DFT-PBE run on rhombohedral Tb3VCd5 [R-3, No. 148] finished: a = 8.844 Å, c = 19.35 Å
DFT-PBE run on rhombohedral Zr3MnFe8 [R3m, No. 160] finished: a = 4.906 Å, c = 24.07 Å
PBE+D3(BJ) run on hexagonal carborundum [P63/mmc, No. 194] finished: a = 3.085 Å, c = 7.665 Å, theoretical density = 2.107 g/cc, mean nearest-neighbor separation = 1.781 Å [measured: SiC (α, P63mc): density = 3190 kg/m³ (ceramic)]
rev-vdW-DF2 run on TiMo2ReS8 [P-6m2] finished: a = 3.221 Å, c = 24.21 Å, theoretical density = 5.209 g/cc, mean nearest-neighbor separation = 2.412 Å, min. Re–1NN distance = 2.392 Å, d_max from Re to its first coordination shell = 2.392 Å
DFT (r2SCAN) run on trigonal Hf2ZrO6 [P-3m1, No. 164], at 15 GPa finished: a = 3.514 Å, c = 8.607 Å, theoretical density = 9.816 g/cc, mean nearest-neighbor separation = 2.143 Å, min. Zr–1NN distance = 2.159 Å, d_max from Zr to its first coordination shell = 2.175 Å
DFT-PBEsol run on rhombohedral Sc4RuZnGa2 [R-3m, No. 166], -0.75% uniaxial deformation along [0001] finished: a = 4.631 Å, c = 22.43 Å, theoretical density = 5.810 g/cc, mean nearest-neighbor separation = 2.775 Å, min. Sc–1NN distance = 2.739 Å, d_max from Sc to its first coordination shell = 3.250 Å
DFT-PBE run on cubic ordered Ba0.5Sr0.5HfO3 [Fm-3m, No. 225], +0.5% (111) biaxial strain finished: a = 8.389 Å, theoretical density = 7.627 g/cc, mean nearest-neighbor separation = 2.269 Å, min. Hf–1NN distance = 2.097 Å, d_max from Hf to its first coordination shell = 2.097 Å, perpendicular strain ε_⊥ along the (111) normal = -0.372 %
DFT-PBEsol run on monoclinic In3P2As [Cc, No. 9], +0.5% uniaxial deformation along [001] finished: a = 7.281 Å, lattice constant b = 12.59 Å, c = 7.312 Å, theoretical density = 5.067 g/cc, mean nearest-neighbor separation = 2.559 Å, min. In–1NN distance = 2.543 Å
DFT-PBE run on wurtzite ZnS [P63mc], -1.2% biaxial strain in the (11-20) plane finished: a = 3.821 Å, c = 6.232 Å, theoretical density = 4.062 g/cc, mean nearest-neighbor separation = 2.343 Å, min. S–1NN distance = 2.343 Å, d_max from S to its first coordination shell = 2.351 Å [measured: unstrained ZnS (hexagonal, P63mc): a = 3.822, c = 6.259 Å; unstrained ZnS (wurtzite 2H, P63mc): density = 4.09 g/cm³ (X-ray density)]
DFT-PBE run on rhombohedral ordered Mg0.5Zn0.5O [R-3m, No. 166], +2.25% (0001) biaxial strain finished: a = 3.106 Å, c = 29.34 Å, theoretical density = 4.946 g/cc, mean nearest-neighbor separation = 2.161 Å, min. Zn–1NN distance = 2.180 Å, d_max from Zn to its first coordination shell = 2.191 Å
PBE+U run on hexagonal Tb3Eu2In3 [P63/mcm, No. 193] finished: a = 9.524 Å, c = 6.344 Å
DFT-PBE run on tetragonal Cd2SnMgO4 [P4mm, No. 99], at 10 GPa finished: a = 3.895 Å, c = 6.861 Å, theoretical density = 6.889 g/cc, mean nearest-neighbor separation = 2.110 Å, min. Cd–1NN distance = 2.300 Å, d_max from Cd to its first coordination shell = 2.300 Å
DFT-PBEsol run on InGaAlN3 [Cmc21], +1% biaxial strain in the (010) plane finished: a = 3.290 Å, lattice constant b = 16.95 Å, c = 5.361 Å, theoretical density = 5.635 g/cc, mean nearest-neighbor separation = 1.943 Å, min. In–1NN distance = 2.119 Å
DFT-PBEsol run on CdSnO3 [R32], +1.5% uniaxial strain along [1-100] finished: a = 5.632 Å, c = 14.37 Å, theoretical density = 7.127 g/cc, mean nearest-neighbor separation = 2.113 Å, min. O–1NN distance = 2.064 Å, d_max from O to its first coordination shell = 2.207 Å [measured: unstrained CdSnO3 (perovskite type, Pnma): density = 7.615 g/cm³ (X-ray cell volume)]
DFT-PBE run on RuCo2NiSi4 [R-3m] finished: a = 4.005 Å, c = 19.75 Å, theoretical density = 7.081 g/cc, mean nearest-neighbor separation = 2.420 Å, min. Si–1NN distance = 2.391 Å, d_max from Si to its first coordination shell = 2.931 Å
DFT-PBE run on monoclinic Hg2ZnTe3 [C2, No. 5] finished: a = 7.517 Å, lattice constant b = 4.918 Å, c = 10.37 Å, theoretical density = 7.384 g/cc, mean nearest-neighbor separation = 2.710 Å, β angle of the conventional unit cell = 94.33 degrees
DFT-PBEsol run on tetragonal WO3 [P4/ncc] finished: a = 5.272 Å, c = 7.833 Å, theoretical density = 7.074 g/cc, mean nearest-neighbor separation = 1.837 Å, closest interatomic contact involving tungsten = 1.772 Å [measured: a = 5.288, c = 7.863 Å (diffraction); WO3 (P21/c): density = 7.16 g/cm³ (crystalline, approximate)]
DFT-PBEsol run on tetragonal Sr2ZrSnO6 [P4/m, No. 83] finished: a = 5.710 Å, c = 4.157 Å, theoretical density = 5.896 g/cc, mean nearest-neighbor separation = 2.173 Å
DFT-PBEsol run on monoclinic MoNb7N8 [P2/m, No. 10] finished: a = 5.354 Å, lattice constant b = 3.067 Å, c = 10.27 Å, theoretical density = 8.584 g/cc, mean nearest-neighbor separation = 2.157 Å, β angle of the conventional unit cell = 100.1 degrees
DFT-PBEsol run on Sr2TiSnO6 [P4/mmm] finished: a = 5.622 Å, c = 3.994 Å, theoretical density = 5.759 g/cc, mean nearest-neighbor separation = 2.130 Å
DFT-PBE run on trigonal ordered Na1.5Li1.5As [P3m1, No. 156] finished: a = 4.798 Å, c = 8.466 Å, theoretical density = 2.357 g/cc, mean nearest-neighbor separation = 2.771 Å
DFT-PBEsol run on orthorhombic Fe2PtNi [Pmm2, No. 25] finished: a = 2.605 Å, lattice constant b = 4.175 Å, c = 4.478 Å, theoretical density = 12.46 g/cc, mean nearest-neighbor separation = 2.531 Å, min. Fe–1NN distance = 2.503 Å
DFT-PBEsol run on CrFeHgZn [P4mm], at 6 GPa (remark: not the ground state) finished: a = 3.067 Å, c = 5.962 Å, theoretical density = 11.07 g/cc, mean nearest-neighbor separation = 2.576 Å, min. Fe–1NN distance = 2.505 Å, d_max from Fe to its first coordination shell = 2.722 Å
DFT-PBEsol run on KCuO [I4/mmm] finished: a = 9.211 Å, c = 5.474 Å, theoretical density = 3.393 g/cc, mean nearest-neighbor separation = 2.108 Å [measured: a = 9.35, c = 5.44 Å (diffraction); KCuO (KAgO type, I-4m2): density = 3.32 g/cm³ (X-ray density)]